First-principles data

Task: estimate the HSEsol result for CdPd₅As in P4/mmm, no. 123.
Answer: calculated band gap 0.00 eV

Task: estimate the PET-OMat-S (machine-learned potential) result for FePtNi2 in F222.
Answer: volume 12.3 Å³ per atom

Q: What does DFT-HSE06 give for Hg₃In₃As₂PSe₃ in Cm, no. 8 ((010) biaxial strain, ε_∥ = +4.5%, ε_⊥ = 0)?
A: The calculated band gap is 0.00 eV.

Q: What does rev-vdW-DF2+U give for Mg₂Y in Fd3̄m, no. 227?
A: The lowest optical phonon at the zone centre (negative if imaginary) is 88.83 cm⁻¹.

Task: estimate the HLE17 result for FeRuGa₆ in Pmn2₁, no. 31.
Answer: mean electron effective mass 1.12 electron masses

Q: What does DFT-r2SCAN give for Ti₅Au in Cmmm, no. 65?
A: The formation energy is -0.17 eV per atom.

Q: What does DFT-PBEsol give for BaInGa3 in I-4m2 (+3% biaxial strain in the (001) plane)?
A: The volume is 24.3 Å³ per atom.

Task: estimate the PET-MAD-S 1.6 (machine-learned potential) result for CaMg₂As₂ in P3̄m1, no. 164.
Answer: volume 23.3 Å³ per atom
In experiments on it, the volume is 23.26 Å³/atom (diffraction).

Task: estimate the DFT-PBEsol result for LiZn₂AlS₄ in I4̄2m, no. 121.
Answer: formation energy -1.06 eV per atom

Task: estimate the r²SCAN+D4 result for Zn2Si in Fm-3m (-2% biaxial strain in the (001) plane).
Answer: density of states within about 0.2 eV of the Fermi level 0.189 states/eV per atom, mean Fermi velocity 9.994 10⁵ m/s, energy relative to the unstrained cell 3.392 meV/atom and mean in-plane stress, positive in tension -2.216 GPa

Task: estimate the WC result for TiTaW4 in Cmmm (remark: doubtful: it includes the strain energy of another functional's geometry).
Answer: formation energy -0.09 eV per atom

Task: estimate the DFT-r2SCAN result for ordered CsNa₀.₅Li₀.₅S in P4̄m2, no. 115.
Answer: hole mass (harmonic mean over directions) 1.336 m_e

Q: What does DFT-HSE06 give for Na₂TlPSe₄ in I4̄2m, no. 121?
A: The volume is 28.9 Å³ per atom.

Task: estimate the DFT-r2SCAN result for Mn2PtSn in F-43m (remark: not the ground state).
Answer: density 10.58 g/cm³, mean distance to the nearest neighbour 2.785 Å, lattice constant a 6.432 Å and mean distance from the Pt site to its 8 nearest neighbours 2.785 Å

Q: What does DFT (LDA) give for HgZn3SeTe3 in Pmm2?
A: The lowest optical phonon at the zone centre (negative if imaginary) is 27.72 cm⁻¹.

Q: What does DFT (LDA) give for Ti2TaSi3 in P2/m?
A: The density of states within about 0.2 eV of the Fermi level is 0.676 states/eV per atom.